First-principles data

When hexagonal Os₂N (P6₃/mmc, #194) is calculated with DFT-LDA, the formation energy is 0.5 eV/atom.

When trigonal VMoSSe₃ (P3m1, #156) is calculated with HSE06+D3(BJ), the formation energy is -0.9 eV/atom.

We ran DFT-LDA on cubic Mn₂CoGe (F-43m, #216) (biaxially strained by -3% in the (001) plane) and found that its net magnetic moment is 0.7 μB/atom. When unstrained Mn2CoGe (F-43m) is measured, the saturation moment per atom is 0.7475 μB (polycrystal, 5 K, SQUID).

We ran r²SCAN on monoclinic K₂SnHfTe₃Se (Pm, #6) and found that its hole mass (harmonic mean over directions) is 0.284 m_e, its highest zone-centre vibration of the computed cell is 158.3 cm⁻¹ and its energy of mixing from K2SnHfSe4 and K2SnHfTe4 in the P2/m structure is 9.981 meV/atom.

When hexagonal W₅MoN₆ (P-62m, #189) is calculated with r²SCAN, the lattice constant a is 4.936 Å, the lattice constant c is 5.782 Å, the density is 14.96 g/cm³ and the mean distance to the nearest neighbour is 2.179 Å.

We ran r²SCAN on tetragonal PbAg₂Se₂ (I4/mmm, #139) and found that its volume is 23 Å³/atom.

When tetragonal WMn₂Pt (P4/mmm, #123) is calculated with PBEsol+SOC, the net magnetic moment is 0.5 μB/atom.

We ran r²SCAN on tetragonal PdAuAgIn (I-4m2, #119) (biaxially strained by -1.2% in the (100) plane) and found that its density of states within about 0.2 eV of the Fermi level is 0.345 states/eV per atom, its mean Fermi velocity is 10.49 10⁵ m/s, its energy relative to the unstrained cell is 1.441 meV/atom and its mean in-plane stress, positive in tension is -1.242 GPa.

We ran r²SCAN on monoclinic Cs₃RbPd₂Te₄ (C2, #5) and found that its lowest optical phonon at the zone centre (negative if imaginary) is 35.05 cm⁻¹.

We ran MACE-MPA-0+D3(BJ) (machine-learned potential) on orthorhombic H₂HgNCl (Pmma, #51) (uniaxially strained by +1% along [010]) and found that its lowest optical phonon at the zone centre (negative if imaginary) is 38.00 cm⁻¹.

We ran DFT-LDA on Cd2Zn3S3Se2 (R3m) and found that its hole mass (harmonic mean over directions) is 0.240 m_e.

When tetragonal MnCu₈ (I4/mmm, #139) is calculated with r²SCAN (remark: not the ground state), the lowest optical phonon at the zone centre (negative if imaginary) is 135.2 cm⁻¹.

We ran r²SCAN on tetragonal NbAu₄ (I4/m, #87) (uniaxially strained by -0.8% along [001]) and found that its mean transverse strain is 0.335 %.

We ran DFT-LDA on hcp cadmium metal (remark: doubtful: the k-mesh, or the interpolation on it, may be too coarse) and found that its density of states within about 0.2 eV of the Fermi level is 0.205 states/eV per atom and its mean Fermi velocity is 14.40 10⁵ m/s.

When rhombohedral PdPt₂Te₃Se₃ (R3, #146) is calculated with GGA-PBEsol, the density of states within about 0.4 eV of the Fermi level is 0.391 states/eV per atom, the shear modulus (Hill average) is 35.25 GPa, the Young's modulus (Hill average) is 90.70 GPa, the highest zone-centre vibration of the computed cell is 195.6 cm⁻¹, the energy of mixing from PdTeSe and PtTeSe in the P3m1 structure is 2.396 meV/atom and the Poisson's ratio (Hill average) is 0.286.

When trigonal Ge₃C (P3m1, #156) (biaxially strained by -0.8% in the (10-10) plane) is calculated with r2SCAN+rVV10, the density of states within about 0.2 eV of the Fermi level is 0.147 states/eV per atom, the energy relative to the unstrained cell is 1.661 meV/atom and the mean in-plane stress, positive in tension is -1.931 GPa.